Computed values

[HSE06 hybrid DFT] Co4ZnAl3 [P4/mmm], on the lattice of Co4ZnGa3: elastic constant C33 = 312.4 GPa, elastic constant C44 = 144.3 GPa, Poisson's ratio (Hill average) = 0.202, longitudinal speed of sound in a polycrystal = 7.089 km/s, transverse speed of sound in a polycrystal = 4.330 km/s, elastic Debye temperature = 631.4 K
[r2SCAN meta-GGA] Li2Nb2SeTe3 [P3m1], at 4 GPa: elastic constant C33 = 111.0 GPa, elastic constant C44 = 48.73 GPa, Poisson's ratio (Hill average) = 0.241, longitudinal speed of sound in a polycrystal = 4.537 km/s, transverse speed of sound in a polycrystal = 2.652 km/s, elastic Debye temperature = 320.2 K
[r2SCAN meta-GGA] NbNi7 [P-6m2]: elastic constant C33 = 396.7 GPa, elastic constant C44 = 65.88 GPa, Poisson's ratio (Hill average) = 0.338, longitudinal speed of sound in a polycrystal = 6.004 km/s, transverse speed of sound in a polycrystal = 2.968 km/s, elastic Debye temperature = 442.7 K
[r2SCAN meta-GGA] Ba2Ag4InSi3 [P-4m2]: elastic constant C33 = 98.26 GPa, elastic constant C44 = 37.65 GPa, Poisson's ratio (Hill average) = 0.291, longitudinal speed of sound in a polycrystal = 4.029 km/s, transverse speed of sound in a polycrystal = 2.186 km/s, elastic Debye temperature = 255.2 K
[HSE06 hybrid DFT] RbK₂Cu₃As₂ [No. 166]: elastic constant C33 = 45.88 GPa, elastic constant C44 = 16.45 GPa, Poisson's ratio (Hill average) = 0.282, longitudinal speed of sound in a polycrystal = 3.189 km/s, transverse speed of sound in a polycrystal = 1.757 km/s, elastic Debye temperature = 196.9 K
[DFT (PBEsol)] Nb₅Se₄ [No. 87]: elastic constant C33 = 224.5 GPa, elastic constant C44 = 77.61 GPa, Poisson's ratio (Hill average) = 0.297, longitudinal speed of sound in a polycrystal = 5.144 km/s, transverse speed of sound in a polycrystal = 2.763 km/s, elastic Debye temperature = 348.1 K; vs measured: Debye temperature 298 K (polycrystal, calorimetric, low-temperature heat capacity)
[HSE06 hybrid DFT] LaTaO4 [I41/amd]: elastic constant C33 = 249.5 GPa, elastic constant C44 = 31.27 GPa, Poisson's ratio (Hill average) = 0.358, longitudinal speed of sound in a polycrystal = 5.090 km/s, transverse speed of sound in a polycrystal = 2.392 km/s, elastic Debye temperature = 314.9 K
[r2SCAN+D3(BJ)] InSbSe₂Te [No. 156]: elastic constant C33 = 43.49 GPa, elastic constant C44 = 10.49 GPa, Poisson's ratio (Hill average) = 0.296
[HSE06 hybrid DFT] trinickel aluminide (Ni₃Al) [No. 139]: elastic constant C33 = 214.4 GPa, elastic constant C44 = 135.0 GPa, Poisson's ratio (Hill average) = 0.343, longitudinal speed of sound in a polycrystal = 6.087 km/s, transverse speed of sound in a polycrystal = 2.978 km/s, elastic Debye temperature = 447.8 K; vs measured: Ni3Al (Pm-3m): Poisson's ratio 0.305 (polycrystal, 298 K), Debye temperature 360 K (X-ray diffraction)
[DFT (PBEsol)] Ti4CoRh [P4/mmm]: elastic constant C33 = 241.6 GPa, elastic constant C44 = 86.14 GPa, Poisson's ratio (Hill average) = 0.299, longitudinal speed of sound in a polycrystal = 6.326 km/s, transverse speed of sound in a polycrystal = 3.385 km/s, elastic Debye temperature = 464.2 K
[r2SCAN meta-GGA] ScNiGa5 [P4/mmm]: elastic constant C33 = 177.9 GPa, elastic constant C44 = 38.63 GPa, Poisson's ratio (Hill average) = 0.283, longitudinal speed of sound in a polycrystal = 4.926 km/s, transverse speed of sound in a polycrystal = 2.709 km/s, elastic Debye temperature = 357.1 K
[HSE06 hybrid DFT] Mg₄LaAl₃ [No. 123]: elastic constant C33 = 87.61 GPa, elastic constant C44 = 32.71 GPa, Poisson's ratio (Hill average) = 0.243, longitudinal speed of sound in a polycrystal = 5.741 km/s, transverse speed of sound in a polycrystal = 3.344 km/s, elastic Debye temperature = 382.4 K
[DFT (PBEsol)] Hf₇Mo [No. 123]: elastic constant C33 = 134.2 GPa, elastic constant C44 = 51.57 GPa, Poisson's ratio (Hill average) = 0.341, longitudinal speed of sound in a polycrystal = 3.535 km/s, transverse speed of sound in a polycrystal = 1.738 km/s, elastic Debye temperature = 211.6 K
[r2SCAN meta-GGA] Ti4MnPd3 [P4/mmm]: elastic constant C33 = 221.6 GPa, elastic constant C44 = 67.25 GPa, Poisson's ratio (Hill average) = 0.367, longitudinal speed of sound in a polycrystal = 5.494 km/s, transverse speed of sound in a polycrystal = 2.522 km/s, elastic Debye temperature = 344.2 K
[HSE06 hybrid DFT] Ni₅Sn₂ [No. 123], on the lattice of Pt5Sn2: elastic constant C33 = 59.93 GPa, elastic constant C44 = 29.42 GPa, Poisson's ratio (Hill average) = 0.191, longitudinal speed of sound in a polycrystal = 2.963 km/s, transverse speed of sound in a polycrystal = 1.832 km/s, elastic Debye temperature = 232.1 K
[DFT (PBEsol)] Li₂MnCl₄ [No. 82]: elastic constant C33 = 20.97 GPa, elastic constant C44 = 8.42 GPa, Poisson's ratio (Hill average) = 0.375